Simulation summary

Formula & Space group & Method & Bulk modulus [GPa] & measured \\
\hline
ferroelectric lithium metaniobate & - & rev-vdW-DF2 & 114 & bulk modulus = 112 GPa \\
EuF2 & Fm-3m & vdW-DF-cx & 72 & bulk modulus = 64.4 GPa (fluorite, 300 K, adiabatic, ultrasonic pulse) \\
fluorite-type strontium dichloride & Fm-3m, #225 & RPBE & 28 & bulk modulus = 32.83 GPa (fluorite, 300 K, isothermal, from single-crystal constants, pulse ultrasonic elastic constants) \\
trigonal Ca(OH)2 (calcium dihydroxide) & P-3m1, #164 & optB88-vdW, Reuss's bound, as under hydrostatic pressure & 35 & bulk modulus = 31.6 GPa (single crystal, Brillouin scattering) \\